Computed values

| Crystal | Symmetry | System | Theory | Result | measured |
|---|---|---|---|---|---|
| CsRb3Au7Sn2 | R3m, no. 160 | - | GGA-PBEsol | formation energy from the elements -0.30 eV/atom | - |
| trirutile MgTa2O6(001) slab | - | 4.6 Å film | HSE06@PBE | calculated E_gap 3.66 eV | MgTa2O6 (P42/mnm): optical gap = 4.28 eV (at an unstated temperature, from the absorption edge in transmission, on a single crystal) |
| KCdSb | P4/nmm, no. 129 | - | GGA-PBEsol | volume 31.2 A^3/atom | - |
| epsilon-Ag3Sn(100) slab | Pmmn, no. 59 | 7.2 Å film | r2SCAN meta-GGA | DOS within ~0.2 eV of E_F 0.283 states/eV per atom | - |
| ordered Ta0.5Nb0.5N | Pmc2_1, no. 26 | - | PET-OMAD-S (machine-learned potential) | formation energy from the elements -0.91 eV/atom | - |
| Rh(111) slab | - | 4.4 Å film | r2SCAN meta-GGA | E_surf 2.16 J/m2 | - |
| Si(100) slab | C2/m, no. 12 | 10.4 Å film, hydrogen-capped | DFT-LDA | electron affinity 3.90 eV | - |
| ordered Ba0.75Sr0.25Cl2 | Pm-3m, no. 221 | - | GGA-PBEsol | ε(0) 7.8 | - |
| LuScTa2O8 | C2 | neutral Ta vacancy (site 2 of 2), 24-atom cell, from the pure elements | r2SCAN meta-GGA | defect formation energy 17.73 eV | - |
| zinc blende SiC | - | - | GGA-PBE | calculated E_gap 1.56 eV | band gap = 2.2 eV (β (cubic, diamond-type)) |
| TiN | - | - | PET-MAD-S 1.6 (machine-learned potential) | volume 9.5 A^3/atom | volume = 9.51 Å³/atom (diffraction) |
| Ti2N2ClBr | R3m | - | PET-OMat-S+D3(BJ) (machine-learned potential) | VRH shear modulus G 16.57 GPa; Hill-averaged Young's modulus 44.99 GPa; single-crystal elastic constant C11 163.1 GPa; single-crystal elastic constant C12 69.11 GPa; single-crystal elastic constant C13 16.14 GPa; single-crystal elastic constant C33 49.60 GPa | - |
| zinc-blende HfC | F-43m | (110) surface, 7.1 Å film | GGA-PBE | VBM depth below vacuum 3.31 eV | - |
| Ag11CuSn4 | Fmm2, no. 42 | neutral tin-site vacancy (site 1 of 2), 32-atom cell | GGA-PBE | DOS within ~0.4 eV of E_F 0.287 states/eV per atom | - |
| InGaPAs | Pm | - | r2SCAN meta-GGA | VRH shear modulus G 39.44 GPa; Hill-averaged Young's modulus 99.61 GPa; formation energy referenced to the Pmn21 phases of In2PAs and Ga2PAs 17.51 meV atom⁻¹; Poisson's ratio from the Hill-averaged bulk and shear moduli 0.263; empirical Vickers hardness estimate 5.955 GPa; longitudinal sound speed in the polycrystalline material 4.955 km/s | - |
| MgCdZn2Te4(010) slab | Cm, no. 8 | 6.6 Å film | GGA-PBEsol | electron affinity 3.66 eV | - |